Co5Mo [P-62m, hexagonal] | PBEsol+DMFT | maximum long-time d-shell magnetic moment in the paramagnetic phase 0.432 μB | instantaneous d-shell moment (maximum over sites) 1.778 μB | quasiparticle mass renormalisation 1.734
ZrSb [Cmcm] | r²SCAN | lattice parameter along the a axis 3.844 Å | unit-cell edge length b 10.49 Å | c-axis lattice parameter 14.14 Å | crystallographic density Dx 7.445 g/cm³ | ⟨dNN⟩ 2.897 Å | minimum distance between any two atoms 2.848 Å
InRh2Ba, (10-10)-oriented film, about 12 Å thick (on the ordered crystal's own axes), with Co for the outermost Rh | HSE (remark: doubtful) | work function 3.04 eV
SO3 [P2_1/c, monoclinic], selenium-on-sulfur substitution, 1 in 8 | r²SCAN+D3(BJ) | substitution energy E_sub 3.09 eV
zinc-blende MnTe | DFT-LDA | D(E) averaged from about 0.4 eV below to about 0.4 eV above EF 0.944 states/eV per atom | spin polarization near EF -71.78 % | largest atomic spin magnetic moment 4.245 μB; vs experiment: MnTe (P63/mmc): ordered moment 4.62 μB (single crystal, for Mn, 2 K, single-crystal neutron diffraction)
MnLiTlRbH6 [P3m1, trigonal] | rSCAN (remark: doubtful: it includes the strain energy of another functional's geometry) | formation energy from the elements -0.13 eV atom⁻¹
WO3 [P-42_1m, tetragonal], gold-on-tungsten substitution, 25% Au | DFT-LDA (remark: doubtful: the moment doesn't fit the electron count, so bands are partly filled on this k-mesh) | total spin moment per cell 0.617 μB | largest atomic spin magnetic moment 0.141 μB
Rh2Ta [I4_1/amd, tetragonal], (101) surface plane, 7.6 Å film | HSE | computed band-gap energy 0.00 eV
Ta2Mg2O7 [P-1, triclinic], (010) surface plane, 15.4 Å film | r²SCAN | electron affinity (EA) 2.59 eV
SrS, (001)-oriented film, about 15 Å thick, with Zn for the outermost Sr | BLYP | electron affinity (EA) 6.06 eV
β-As2Te3 [R-3m], sheet, 3 layers | PBEsol+D3 | me* 0.05 m_0
AuPd5 [Cmmm, orthorhombic], (010) surface plane, 11.7 Å film | PET-OMat-S (machine-learned potential) | specific surface energy 1.52 J/m^2
Bi4Y5S [I4/m, tetragonal], neutral antisite sulfur on the bismuth sublattice, 30-atom cell | HSE | D(E) averaged from about 0.4 eV below to about 0.4 eV above EF 0.267 states/eV per atom
PuB12 [Fm-3m] | DFT-LDA (remark: doubtful: it includes the strain energy of another functional's geometry) | formation energy from the elements -0.28 eV atom⁻¹
Ir3CuAl4 [P4/mmm], (110) surface, 10.5 Å film | MACE-MPA-0 (machine-learned potential) | specific surface energy 1.61 J/m^2
Ga20AlCu3Ba6 [C222, orthorhombic] | rev-vdW-DF2 (remark: doubtful) | D(E) averaged from about 0.4 eV below to about 0.4 eV above EF 0.349 states/eV per atom